At the r²SCAN level, monoclinic CuF2 in P2_1/c, No. 14 shows a volume of 11.5 Å³/atom. Measurements on it find a volume of 11.57 Å³/atom (diffraction).

At the r2SCAN, from the Fermi surface level, D024 TiPd3 in P6_3/mmc, No. 194 shows an average plasma frequency ωp of 2.39 eV.

According to r2SCAN+rVV10, RaGe2Br6 in P4/mmm, No. 123 has a calculated Kane parameter Ep for the transition across the lowest direct bandgap of 6.06 eV and a calculated optical absorption edge minus bandgap of 0.06 eV.

According to r²SCAN, the (010) surface of HoScO3 in Pnma has a surface energy per unit area of 1.47 J m-2.

At the r²SCAN level, Mg2RuGe in P6_3/mmc, No. 194 shows a volume of 17.4 Å³/atom.

At the phonons alone in PBEsol, at 300 K level, YRhGa2 in Cmcm, No. 63 shows an electron mean free path at 300 K of 2.8 nm.

According to r²SCAN, K2Ti(OH)6 in R-3, No. 148 has a net spin moment of 0.00 μ_B/atom.

According to r2SCAN+rVV10, spinel Y2CdS4 in Fd-3m, No. 227 has a volume of 25.1 Å³/atom.